DFT results

Calculations on HgCr2S4 [Fd-3m] with LDA (VWN) yield a largest atomic spin magnetic moment of 2.801 μ_B. In experiments on HgCr2S4 (Fd-3m), the ordered moment is 2.7 μB (for Cr, give or take 0.1, at 1.5 K, by neutron diffraction, on a powder).
Calculations on CrReS₆ [P4/m] (at 20 GPa) with DFT-PBEsol yield an a of 5.582 Å, a unit-cell parameter c of 4.289 Å, a theoretical density of 5.350 g/cm^3, an average nearest-neighbor distance ⟨dNN⟩ of 2.071 Å, a minimum distance from Re to its nearest neighbors of 2.145 Å and a distance from rhenium to the furthest atom in its first coordination sphere of 2.256 Å.
Calculations on TiNbSi₂ [P4/mmm] with DFT-r2SCAN yield a DOS within ~0.2 eV of EF of 0.591 states/eV per atom, a Fermi velocity averaged over the Fermi surface of 4.134 10⁵ m/s, a GH of 46.91 GPa, a Young's modulus E in the Hill approximation of 126.3 GPa, a C11 of 198.0 GPa and a C12 of 158.0 GPa.
With DFT-PBEsol, we obtain for CdSiN2 [Cm] (on the lattice of MnSiN2) an average nearest-neighbor distance ⟨dNN⟩ of 1.753 Å and a mean distance between the cadmium site and the 4 closest atoms of 2.076 Å.